First-principles data

Crystal; Symmetry; Case; Method; Remark; Result; expt.
Zr3Ta5C8; C2/m, monoclinic; neutral carbon vacancy (site 3 of 4), 48-atom cell, from the pure elements; DFT-HSE06; doubtful: it includes the strain energy of another functional's geometry; formation enthalpy 0.46 eV; -
hexagonal FeGe; P6/mmm, hexagonal; -; DFT-PBEsol; -; "a 4.902 angstrom; c 3.973 angstrom; mass density 7.742 g/cm^3; nearest-neighbor distance averaged over all atoms 2.441 angstrom; average distance between Ge and its 6 nearest neighbours 2.443 angstrom"; a = 5.002, c = 4.055 Å
TaNb2Co9; R-3m, rhombohedral; (0001) face, 6.2 Å film; PBEsol+SOC; -; E_vac − EF 4.88 eV; -
Ti3Cu3S8; R-3m, rhombohedral; -; DFT-PBEsol; -; formation energy per atom -0.98 eV per atom; -
Ti2NbCN2; I4/mmm, tetragonal; -; r2SCAN-L; -; theoretical band gap Eg 0.00 eV; -
HfTi9Ge6; P312, trigonal; aluminum substitutional on germanium, 1 in 12; DFT-r2SCAN; -; substitutional energy 1.07 eV; -
V3PO7; -; (11-20) film, about 8 Å thick (on the ordered crystal's own axes); HISS; doubtful: the k-points may have missed a band edge, or a crossing of bands; VBM depth below vacuum 6.37 eV; -
Zr2TiCu; P4/mmm, tetragonal; (110) face, 4.3 Å film; PET-MAD-S 1.6 (machine-learned potential); -; surface energy 1.61 J m-2; -
La2SnSe5; -; (100) thin film, about 12 Å thick (on the ordered crystal's own axes), with Te for the outermost Se; rev-vdW-DF2; doubtful; E_vac − EF 5.32 eV; -
Ba2MgF6; -; (100) thin film, about 8 Å thick (on the ordered crystal's own axes), with H for the outermost F; DFT-r2SCAN; -; theoretical band gap Eg 4.02 eV; -
TiAu8; I4/mmm, tetragonal; -; EAM (force field); -; K0 156 GPa; -
Pd3In; P63/mmc; (0001) surface, 20.4 Å film; r2SCAN+rVV10; -; N(E) within ~0.2 eV of EF 0.710 states/eV per atom; -